First-principles data

Q: What does rVV10 give for PtO8ICl (R3, #146)?
A: The lowest optical phonon at the zone centre (negative if imaginary) is -57.80 cm⁻¹.

Q: What does DFT (PBE) give for the tungsten tantalum oxide WTa3O8 (Pmmm, #47) (-0.8% uniaxial strain along [100])?
A: The lattice constant a is 2.823 Å, the lattice constant b is 7.078 Å, the lattice constant c is 7.092 Å, the density is 10.02 g/cm³, the mean distance to the nearest neighbour is 2.021 Å and the shortest distance from Ta to its first shell of neighbours is 2.017 Å.

Q: What does PET-OMAD-S+D3(BJ) (machine-learned potential) give for Hf3TiO8 (I-42m)?
A: The volume is 10.5 Å³ per atom.

Task: estimate the DFT (PBE) result for half-Heusler NiScSb (remark: doubtful: the gap is so narrow that the bands may be inverted).
Answer: mean electron mass 0.82 electron masses

Task: estimate the PET-OMat-S (machine-learned potential) result for InB2AlN4 (P-4m2).
Answer: bulk modulus 224 GPa

Task: estimate the DFT (PBEsol) result for the indium gallium aluminum phosphide InGaAlP3 (P3m1, #156) (on the lattice of InGaAlAs3).
Answer: computed band gap 0.59 eV

As measured, Ga2ZnSe4 (I-4) has a highest zone-centre phonon of 259 cm⁻¹ (room-temperature Raman).
Q: What does PET-OMat-S (machine-learned potential) give for defect chalcopyrite Ga2ZnSe4 (I-4, #82) (remark: without LO-TO splitting)?
A: The top optical phonon is 239 cm⁻¹.

As measured, TaBiBa2O6 (R-3) has a band gap of 3.2 eV (film, 40 nm, optical absorption).
Q: What does DFT (PBE) give for cubic TaBiBa2O6 (+1.5% uniaxial strain along [001])?
A: The computed smallest direct gap is 2.640 eV.

Q: What does PET-OMat-S (machine-learned potential) give for Cr3MnGaSn (P4mm) (remark: without LO-TO splitting)?
A: The top optical phonon is 316 cm⁻¹.

Q: What does rSCAN give for Cu6AsPO8 (P23, #195) (remark: doubtful)?
A: The density of states within about 0.4 eV of the Fermi level is 0.129 states/eV per atom.

Task: estimate the HSE06@PBE result for a 2D form of tin selenide SnSe2.
Answer: electron affinity 5.05 eV

Q: What does RPBE give for a 2D form of Sn3ICl5?
A: The mean electron mass is 0.47 electron masses.

Task: estimate the DFT (PBEsol) result for Ti2N2O (Cmc21) (+1.5% uniaxial strain along [100]).
Answer: lattice constant a 10.17 Å, lattice constant b 5.932 Å, lattice constant c 5.394 Å, density 2.854 g/cm³, mean distance to the nearest neighbour 1.846 Å and shortest distance from O to its first shell of neighbours 1.817 Å

Task: estimate the SCAN result for a 2D form of Sb4S3SeTe2 (+4% uniaxial strain along a shortest lattice vector) (remark: doubtful).
Answer: ionization potential 5.45 eV

Task: estimate the DFT (PBE) result for ordered Ni3Ge0.5Si0.5 (P4/mmm, #123) (-1% uniaxial strain along [001]).
Answer: lattice constant a 3.555 Å, lattice constant c 7.016 Å, density 8.481 g/cm³, mean distance to the nearest neighbour 2.475 Å, shortest distance from Si to its first shell of neighbours 2.462 Å and longest distance from Si to its first shell of neighbours 2.514 Å

Q: What does MACE-MPA-0 (machine-learned potential) give for intermetallic TiCoPtAl (Pmmm, #47)?
A: The lowest optical phonon at the zone centre (negative if imaginary) is 71.45 cm⁻¹.

Task: estimate the DFT-LDA result for YGe2SbTe5 (P3m1, #156) (at 2 GPa).
Answer: hole mass (harmonic mean over directions) 0.102 m_e

Task: estimate the DFT (PBE) result for ZrHfGe2O8 (I-4, #82) (-4.5% biaxial strain in the (001) plane, other dimensions held).
Answer: mean electron mass 1.03 electron masses

Q: What does r2SCAN meta-GGA give for intermetallic AuCu5Sn4Bi2 (Cm, #8) (-2.25% biaxial strain in the (001) plane, other dimensions held)?
A: The density of states within about 0.4 eV of the Fermi level is 0.353 states/eV per atom and the mean in-plane stress, positive in tension is -4.999 GPa.

Experimentally, NbSi2 (P6222) has a formation enthalpy of -138 kJ/mol (298 K).
Q: What does DFT (PBE) give for C11b NbSi2 (I4/mmm, #139)?
A: The energy of formation is -0.46 eV per atom.

Q: What does DFT (PBE) give for intermetallic Ru5Pt3Ag2 (Cmmm, #65) (-3% uniaxial strain along [100])?
A: The density of states within about 0.2 eV of the Fermi level is 1.474 states/eV per atom, the spin polarisation near the Fermi level is 0.54 %, the largest spin moment on one atom is 0.323 μB, the energy relative to the unstrained cell is 9.445 meV/atom and the uniaxial stress, positive in tension is -6.486 GPa.

In the lab, BN (hexagonal (h-BN), P63/mmc) shows a smallest direct gap of 6.45 eV (film, doped, 300 K, photocurrent excitation spectroscopy).
Q: What does HSE06@PBE give for wurtzite BN?
A: The computed smallest direct gap is 10.10 eV.

Q: What does DFT (PBEsol) give for the yttrium scandium indium nitride YSc2In2N5 (Immm, #71) (+1% biaxial strain in the (100) plane)?
A: The volume is 12.6 Å³ per atom.

Task: estimate the PBE+D3(BJ) result for the indium sulfide InS (P-6m2, #187) (+3% biaxial strain in the (0001) plane).
Answer: strain normal to the (0001) plane -2.449 %

Task: estimate the DFT (PBEsol) result for the sodium niobium selenide Na3NbSe4 (I-43m, #217).
Answer: hole mass (harmonic mean over directions) 0.652 m_e

Q: What does DFT (PBEsol) give for the lead hafnium tin oxide Pb3HfSn2O9 (Cmmm, #65)?
A: The energy of formation is -1.86 eV per atom.

Task: estimate the DFT-LDA result for ordered In2S2.5Se0.5 (C2, #5) (+1% uniaxial strain along [100]).
Answer: lowest optical phonon at the zone centre (negative if imaginary) 59.16 cm⁻¹

Q: What does PET-OMat-S (machine-learned potential) give for intermetallic Fe5Co2Ni3 (P2/m, #10) (-2% uniaxial strain along [010])?
A: The volume is 11.1 Å³ per atom.

In the lab, GeF2 (P212121) shows a formation enthalpy of -157.35 kcal/mol, or -2.2745 eV/atom (298 K).
Q: What does DFT-LDA give for GeF2 (Fm-3m) (remark: doubtful: it includes the strain energy of another functional's geometry)?
A: The energy of formation is -2.08 eV per atom.

Task: estimate the DFT (PBEsol) result for ordered In0.5Al0.5P (P-4m2, #115) (-3% uniaxial strain along [001], other dimensions held).
Answer: hole mass (harmonic mean over directions) 0.259 m_e, energy relative to the unstrained cell 6.999 meV/atom and uniaxial stress, positive in tension -3.282 GPa

Q: What does RPBE give for intermetallic VCo2 (P-3m1, #164) (on the lattice of VCr2)?
A: The density of states at the Fermi level is 1.530 states/eV per atom, the mean Fermi velocity is 1.945 10⁵ m/s, the spin polarisation near the Fermi level is -30.98 % and the largest spin moment on one atom is 1.158 μB.

Q: What does DFT (PBEsol) give for ordered Hg0.25Zn0.75S (Pm, #6) (remark: doubtful)?
A: The static permittivity is 10.9.